When HT-clinoenstatite MgSiO₃ is calculated with DFT-r2SCAN, the computed E_gap is 5.5 eV. As measured, MgSiO3 (enstatite, Pbca) has a band gap of 8.8 eV (300 K, normal-incidence specular reflectance).
When LiTaW₃S₈ in P6₃/mmc is calculated with DFT-r2SCAN, the G is 37 GPa and the modulus of elasticity in tension is 90 GPa.
When the Hf₃Pt₂CuInSn₂ (132) surface in Imm2 is calculated with DFT-r2SCAN (remark: may be polar), the surface energy is 1.9 J/m2.
We ran DFT-r2SCAN on Sc₂O₂S in P6₃/mmc and found that its bulk elastic modulus is 151 GPa.
We ran DFT-HSE06 on TlCuZrS3 in Cmcm and found that its computed E_gap is 1.6 eV.
When the InTaO₃ (001) surface in C2/m is calculated with DFT-r2SCAN, the ionization energy is 5.2 eV.
We ran DFT-r2SCAN on La2CoOsAl4 in P21/m and found that its formation enthalpy is -0.5 eV/atom.
When CsTi₅O₈ in Pm is calculated with DFT-r2SCAN, the computed direct band gap is 0.34 eV.
We ran DFT-r2SCAN on MnO in P4₂/mnm and found that its volume is 13 Å3/atom. In experiments on MnO (Fm-3m), the volume is 10.99 Å³/atom (diffraction).
When Cs₂PtZn in P3̄m1 is calculated with r2SCAN+rVV10, the ρ is 5.93 g/cm3, the energy relative to the most stable decomposition products is 162 meV/atom, the crystal binding energy relative to isolated atoms is 2.49 eV/atom and the N(E_F) is 0.31 per eV per atom.
We ran r2SCAN+U on Ba₄Mn₃Po(PO₄)₈ in P1̄ and found that its computed E_gap is 1.6 eV.
When K₃Ba₃NbO₇ in R3 is calculated with DFT-HSE06, the volume is 19 Å3/atom.